Computed values

## AgBi2 in No. 63
DFT-PBEsol results
remark: without LO-TO splitting
highest-frequency Γ mode without LO–TO splitting: 107 cm-1

## VMoN2 in No. 123, 3 GPa
DFT-PBE results
density of states within about 0.2 eV of the Fermi energy: 0.789 states/eV per atom
electron spin polarization in an energy window around E_F: 14.96 %

## cubic PbTiO3 in Pm-3m, started as Pm-3m
DFT-PBE results
formation energy from the elements: -2.27 eV per atom
measured: PbTiO3 (macedonite, P4mm): formation enthalpy -1198.7 kJ/mol, or -2.4847 eV/atom (298.15 K)

## indium antimonide
PBE0 results
remark: doubtful: the run may have ended in a false, metastable or unconverged electronic or spin state
calculated VBM–CBM gap: 0.00 eV
measured: band gap 0.16 eV

## Ge4SSe2Te in No. 6, uniaxial strain ε = +1.5% along [001]
rev-vdW-DF2 results
remark: doubtful
hole effective mass (harmonic mean over directions): 0.520 mₑ

## Y6ScInN8 in No. 10, (001)-plane biaxial strain: +0.5%
optB88-vdW results
average electron effective mass: 0.25 mₑ

## CdZn5S5Se in No. 156, (10-10)-plane biaxial strain: -0.8%
Stillinger-Weber (force field) results
strain-induced change in total energy: 1.121 meV per atom
average in-plane stress (tensile positive): -1.090 GPa

## AlB2-type holmium diboride, (0001)-plane biaxial strain: -2%
PBE+U results
average electron speed at the Fermi level: 5.712 10⁵ m/s
highest spin magnetic moment among all atomic sites: 3.998 Bohr magnetons
strain-induced change in total energy: 12.31 meV per atom
average in-plane stress (tensile positive): -8.075 GPa